Ag3NiF6 (P21/c) by r2SCANh => calculated band gap 1.19 eV
Y2Ru (P21/m), spin-restricted by r²SCAN => calculated band gap 0.00 eV
rhombohedral Ca3SiO5 (R3m) by HSE06 => calculated band gap 4.82 eV
chalcopyrite CdSiAs2 (I-42d) by G0W0 with spin-orbit coupling => calculated band gap 1.53 eV; vs measured: band gap = 1.55 eV
LiCuO (I4/mmm) by r2SCANh => calculated band gap 2.16 eV
AcNiZn2 (Cmcm) by r²SCAN => calculated band gap 0.00 eV
ThIrBi (F-43m) by HSE06 => calculated band gap 0.00 eV
BeGeN2 (Pna21) by r2SCAN+rVV10 => calculated band gap 4.05 eV; vs measured: BeGeN2 (Pmc21): band gap = 4.9 eV (powder, diffuse reflectance)
Ba8As5H (I-4) by HSE06 => calculated band gap 1.85 eV
Cu2ZnSiTe2Se2 (P1) by HSE06 => calculated band gap 1.69 eV
orthorhombic CaZrO3 by r²SCAN => calculated band gap 4.58 eV
SnVO4 (Cmmm) by HSE06 => calculated band gap 2.76 eV
Ag4As2O5 (Pnna) by r²SCAN => calculated band gap 2.13 eV
LiGaH4 (Cmcm) by HSE06 => calculated band gap 5.68 eV
In3GaN4 (Cm) by HSE06 => calculated band gap 1.06 eV
CaLa3MgAlO8 (Amm2) by HSE06 => calculated band gap 4.28 eV